With r2SCAN meta-GGA, we obtain for SrPd3O4 in Pm-3n a calculated E_gap of 0.00 eV. When it is measured, the band gap is 0.22 eV (cubic NaPt3O4-type, ceramic, transport measurements).